Calculated properties

| Formula | Space group | Case | Method | Remark | Result | measured |
|---|---|---|---|---|---|---|
| h-boron nitride | #194 | +4.5% shear strain between [0001] and [1-100] | rev-vdW-DF2 | doubtful: the differences between the cells may be largely numerical noise or rounding; without LO-TO splitting | highest zone-center phonon frequency 1351 cm-1 | unstrained BN (hexagonal, AA' stacking, P63/mmc): highest zone-centre phonon 1366 cm⁻¹ (Raman spectroscopy) |
| TaTi$_{2}$Sb | #123 | - | optB88-vdW | without LO-TO splitting | highest zone-center phonon frequency 245 cm-1 | - |
| ordered SnPbS$_{0.5}$SeTe$_{0.5}$ | #25 | - | PBEsol | - | highest zone-centre vibration of the computed cell 182.8 cm⁻¹ | - |
| Zr$_{4}$Hf$_{2}$B$_{3}$C | #5 | - | r2SCAN | - | formation energy -0.55 eV/atom | - |
| SrAuO2 | C2/m | - | PET-OMAD-S (machine-learned potential) | without LO-TO splitting | highest zone-center phonon frequency 579 cm-1 | - |
| ordered Sn$_{0.375}$Ge$_{0.625}$ | #38 | - | GFN1-xTB (tight binding) | without LO-TO splitting | highest zone-center phonon frequency 244 cm-1 | - |
| Ni$_{4}$CoZr | #216 | at 2.5 GPa | LDA | - | net magnetic moment 0.38 μB/atom | - |
| Na2WO2F4 | C2/m | - | vdW-DF2 | without LO-TO splitting | highest zone-center phonon frequency 834 cm-1 | - |
| LaAcK$_{2}$S$_{4}$ | #10 | - | MACE-MPA-0 (machine-learned potential) | without LO-TO splitting | highest zone-center phonon frequency 242 cm-1 | - |
| PbAt$_{2}$ | #186 | +2.4% uniaxial strain along [11-20], other dimensions held | mTASK | - | computed smallest direct gap 3.016 eV | - |
| delafossite CoPdO$_{2}$ | - | at 5 GPa | r2SCAN | - | change in volume -2.118 % | - |
| ordered In$_{0.5}$Ga$_{0.5}$AlO$_{3}$ | #148 | -1% uniaxial strain along [0001] | r2SCAN | without LO-TO splitting | highest zone-center phonon frequency 718 cm-1 | - |
| WN$_{2}$ (tungsten dinitride) | #187 | +2.4% biaxial strain in the (10-10) plane | N12-SX | - | computed band gap 1.51 eV | - |
| Cu$_{2}$YMg | #225 | - | LDA | - | formation energy -0.19 eV/atom | - |
| Ca$_{4}$AsSbO | #107 | +1.6% biaxial strain in the (100) plane, other dimensions held | PBEsol+D3 | - | energy relative to the unstrained cell 4.797 meV/atom; mean in-plane stress, positive in tension 1.972 GPa | - |
| In$_{2}$Al$_{2}$N$_{2}$PAs | #25 | +2% biaxial strain in the (100) plane | HISS | - | density of states within about 0.2 eV of the Fermi level 0.033 states/eV per atom; energy relative to the unstrained cell 9.121 meV/atom; mean in-plane stress, positive in tension 4.159 GPa | - |
| YSc$_{2}$ | #139 | - | r2SCAN | without LO-TO splitting | highest zone-center phonon frequency 181 cm-1 | - |
| As$_{3}$Se$_{2}$ | #166 | - | BEEF-vdW | - | volume 24.0 Å³/atom | - |
| MgZn5S2Se4 | Cm | - | r2SCAN | - | lattice constant a 20.60 Å; lattice constant b 3.972 Å; lattice constant c 6.515 Å; density 4.555 g/cm³; mean distance to the nearest neighbour 2.401 Å; β of the conventional cell 90.11 ° | - |
| Pt3Ag2Cu | P-3m1 | - | HSE12s | - | elastic constant C33 268.0 GPa; elastic constant C44 37.81 GPa; Poisson's ratio (Hill average) 0.343; longitudinal speed of sound in a polycrystal 4.086 km/s; transverse speed of sound in a polycrystal 1.998 km/s; elastic Debye temperature 269.4 K | - |
| Au$_{4}$SrP$_{2}$ | #166 | - | LDA | - | formation energy -0.31 eV/atom | - |
| PdCsRbC$_{2}$ | #156 | - | PET-OMAD-S (machine-learned potential) | - | elastic constant C44 6.40 GPa; Poisson's ratio (Hill average) 0.305 | - |
| Fe$_{3}$VO$_{6}$ | #146 | - | HSE06 | not the ground state; doubtful | net magnetic moment 1.30 μB/atom | - |
| CuMgKSe$_{2}$ | #13 | - | r²SCAN+SOC | - | mean electron effective mass 0.37 m_e | - |
| W$_{2}$NbHfC$_{4}$ | #65 | - | r²SCAN+SOC | - | density of states within about 0.2 eV of the Fermi level 0.335 states/eV per atom | - |
| Al$_{3}$PAs$_{2}$ | #156 | on the lattice of Al3PSb2 | evGW0@PBEsol | - | computed smallest direct gap 1.821 eV | - |
| ordered In$_{0.8}$Al$_{0.2}$As | #160 | - | PBEsol | - | bulk modulus 58 GPa | - |
| AuBaO$_{2}$ | #12 | - | r²SCAN+D4 | - | mean electronic relative permittivity 5.453; long-wavelength refractive index (mean over directions) 2.335 | - |
| Co$_{2}$CaGe$_{2}$ | #139 | - | optB88-vdW | - | density of states within about 0.2 eV of the Fermi level 0.466 states/eV per atom | - |
| cubic ceric oxide | - | +1.5% biaxial strain in the (111) plane, other dimensions held | PBEsol | - | computed band gap 1.88 eV | unstrained CeO2 (Fm-3m): band gap 3.19 eV |
| TiNb$_{2}$TaC$_{4}$ | #156 | - | r2SCAN | - | lowest optical phonon at the zone centre (negative if imaginary) 99.50 cm⁻¹ | - |
| Na2SnGeCl6 | R3 | - | PET-OMat-S (machine-learned potential) | - | volume 31.4 Å³/atom | - |